Computed values

Task: estimate the PET-OMAD-S (machine-learned potential) result for face-centered cubic magnesium.
Answer: volume 22.5 Å³/atom
In experiments on Mg (P63/mmc), the volume is 23.79 Å³/atom (diffraction).

Q: What does PW91 give for La5 O9 Y1 in P3m1 (remark: doubtful: it includes the strain energy of another functional's geometry)?
A: The ΔHf is -3.51 eV/atom.

Task: estimate the r2SCAN+D3(BJ)-ATM result for As5 In6 P1 in P3m1 (+2.4% (0001) biaxial strain).
Answer: elastic strain energy 11.90 meV atom⁻¹ and average in-plane stress (tensile positive) 2.739 GPa

Q: What does HSE06 give for O5 Sb1 Ta1 in Pmmm?
A: The calculated bandgap is 2.11 eV.

Task: estimate the PET-MAD-S 1.6 (machine-learned potential) result for In1 N3 Y2 in P3̄m1 (remark: without LO-TO splitting).
Answer: highest phonon wavenumber at q = 0 (without LO–TO splitting) 577 cm⁻¹

Q: What does r²SCAN give for rock salt strontium selenide?
A: The a is 6.282 Å, the ρ is 4.463 g/cc and the mean nearest-neighbour distance is 3.141 Å.
Experiment gives it a = 6.24 Å (NaCl type) and a density of 4.53 g/cm³ (NaCl type, calculated (X-ray) density).

Q: What does SCAN give for Mg1 Sc2 Ti1 in Pmm2 (at p = 8 GPa)?
A: The density of states N(E) averaged over approximately EF ± 0.2 eV is 1.312 states/eV per atom.

Task: estimate the r2SCAN+SOC result for Au1 Ga3 in Amm2 (remark: doubtful: it includes the strain energy of another functional's geometry).
Answer: ΔHf 0.00 eV/atom